DFT results

When MgZr₂SnO₆ [Pc] is calculated with r2SCAN+rVV10, the volume per atom is 13.2 Å³/atom.
When YGeO₃ [P2₁/c] is calculated with r²SCAN, the volume per atom is 14.4 Å³/atom.
When FeRhAl₂ [P3̄m1] is calculated with r²SCAN, the volume per atom is 14.3 Å³/atom.
We ran r²SCAN on Hf₃MoN₆ [P1] and found that its volume per atom is 12.3 Å³/atom.
We ran HSE06 on La2CuFeO6 [P21/c] and found that its volume per atom is 11.8 Å³/atom.
We ran r²SCAN on Mn₃FeAl₁₁ [P1] and found that its volume per atom is 14.1 Å³/atom.
We ran r2SCAN+rVV10 on TiRuS₃ [R3̄] and found that its volume per atom is 16.8 Å³/atom.
When ZnMoO4 [P63mc] is calculated with r²SCAN, the volume per atom is 25.5 Å³/atom. When ZnMoO4 (P-1) is measured, the volume is 14.27 Å³/atom (diffraction).
When CaNiIn2O5 [C2/m] is calculated with r2SCAN+U, the volume per atom is 11.9 Å³/atom.
We ran r2SCAN+rVV10 on NbV₃O₁₀ [P4̄m2] and found that its volume per atom is 12.8 Å³/atom.
We ran r²SCAN on NaReSiO₆ [P312] and found that its volume per atom is 11.7 Å³/atom.
We ran r²SCAN on Y₅C₃P [C2/m] and found that its volume per atom is 19.2 Å³/atom.